According to DFT (r2SCAN), CsCl-type ruthenium aluminide has an average volume per atom of 13.3 A^3/atom. As measured, it has a volume of 13.39 Å³/atom (diffraction).
According to vdW-DF, cubic BaF2 in Fm-3m has an average volume per atom of 20.4 A^3/atom. Measurements on it find a volume of 19.86 Å³/atom (diffraction).
At the PET-OMAD-S (machine-learned potential) level, γ-Cu3Sn in Fm-3m shows an average volume per atom of 13.9 A^3/atom. As measured, Cu3Sn (Cmcm) has a volume of 14.27 Å³/atom (293 K, diffraction).
At the MACE-MPA-0 (machine-learned potential) level, cubic BAs in F-43m (+2.4% biaxial strain in the (110) plane) shows an average volume per atom of 14.3 A^3/atom. When unstrained BAs (F-43m) is measured, the volume is 13.63 Å³/atom (diffraction).
According to DFT-PBE, TaNbGe in P3m1 has an average volume per atom of 18.4 A^3/atom.
According to DFT (r2SCAN), Heusler TiCu$_{2}$Al has an average volume per atom of 13.4 A^3/atom. Experiment gives it a volume of 13.66 Å³/atom (diffraction).
According to DFT-PBE, antifluorite Li2Se in Fm-3m has an average volume per atom of 18.1 A^3/atom. In the lab, it shows a volume of 18.05 Å³/atom (diffraction).
At the DFT-PBE level, AlB2-type lutetium diboride in P6/mmm, No. 191 shows an average volume per atom of 11.2 A^3/atom. In the lab, it shows a volume of 11.26 Å³/atom (diffraction).
According to DFT-PBEsol, Lu$_{2}$VAsO$_{8}$ in I$\bar{4}$m2, No. 119 has an average volume per atom of 12.7 A^3/atom.
At the EAM (force field) level, MoPt in Pmma shows an average volume per atom of 16.0 A^3/atom.
According to DFT-PBEsol, ScInGaN$_{3}$ in P3m1, No. 156 (+0.75% biaxial strain in the (0001) plane) has an average volume per atom of 11.1 A^3/atom.
According to DFT-PBEsol, 2H-copper scandium oxide has an average volume per atom of 12.6 A^3/atom. In the lab, it shows a volume of 12.74 Å³/atom (290 K, diffraction).
According to DFT-PBEsol, Ta$_{2}$Nb$_{3}$ in R$\bar{3}$m, No. 166 has an average volume per atom of 17.6 A^3/atom.
At the PET-MAD-S 1.6 (machine-learned potential) level, rock-salt HfN in Fm-3m (-1.2% biaxial strain in the (110) plane) shows an average volume per atom of 11.4 A^3/atom. Experimentally, unstrained HfN (Fm-3m) has a volume of 11.53 Å³/atom (diffraction).
According to DFT (LDA), Ni$_{3}$Pb$_{2}$O$_{2}$ in R$\bar{3}$m, No. 166 has an average volume per atom of 14.8 A^3/atom.
According to DFT-PBEsol, AgPt in P4/mmm, No. 123 has an average volume per atom of 15.7 A^3/atom.
According to DFT-PBE, Cr3Si-type Mo$_{3}$Os has an average volume per atom of 15.6 A^3/atom. Experimentally, it has a volume of 15.33 Å³/atom (diffraction).
At the DFT-PBEsol level, diamond (carbon) (at 12 GPa) shows an average volume per atom of 5.5 A^3/atom. As measured, C (Fd-3m) at ambient pressure has a volume of 5.67 Å³/atom (diffraction).
According to DFT-PBEsol, WAl5 in P6322 has an average volume per atom of 15.2 A^3/atom.
At the SevenNet-l3i5 (machine-learned potential) level, NbAl in P-3m1 shows an average volume per atom of 17.5 A^3/atom.
At the DFT-PBEsol level, rocksalt hafnium carbide (at 12 GPa) shows an average volume per atom of 11.7 A^3/atom.
According to DFT (r2SCAN), AlCu in P4/mmm, No. 123 has an average volume per atom of 13.0 A^3/atom. As measured, AlCu (C2/m) has a volume of 14.03 Å³/atom (diffraction).
According to DFT-PBEsol, MoTaW$_{2}$ in P4/mmm, No. 123 has an average volume per atom of 16.0 A^3/atom.
At the DFT-PBEsol level, TiRhIrAl in P4mm shows an average volume per atom of 14.0 A^3/atom.